Computed values

vdW-DF-cx run on L12 Pt3Lu (Pm-3m, cubic) finished: cell parameter a = 4.033 Å [expt.: a = 4.027 Å (X-ray powder diffraction)]
DFT (PBEsol) run on BiSeI (Pnma) finished: cell parameter a = 8.628 Å, lattice constant b = 4.185 Å, c-axis length = 10.638 Å [expt.: a = 8.697, b = 4.221, c = 10.574 Å (293 K, diffraction, on the paper's own axes)]
DFT (PBE) run on Bi5Ti3Cs (P6/mmm, hexagonal) finished: bulk modulus K = 22 GPa
revTPSS run on A15 Nb3Ge (Pm-3n) finished: E_f = -0.4 eV per atom
vdW-DF2 run on alpha-tin(II) sulfide finished: cell volume per atom = 30 Å³ per atom [expt.: volume 24.31 Å³/atom (diffraction)]
r2SCAN0 run on Ba2TiGe2O8 (Cmm2) finished: computed minimum direct energy gap = 6.86 eV
PBE+D3 run on tetragonal germanium oxide finished: cell parameter a = 4.453 Å, c-axis length = 2.899 Å [expt.: a = 4.4, c = 2.9 Å (tetragonal)]
r2SCANh run on Cu6Sn5 (C2/c) finished: cell parameter a = 10.989 Å, lattice constant b = 7.244 Å, c-axis length = 9.823 Å, ∠(a, c) = 98.74 degrees [expt.: a = 11.022, b = 7.282, c = 9.827 Å (on the paper's own axes)]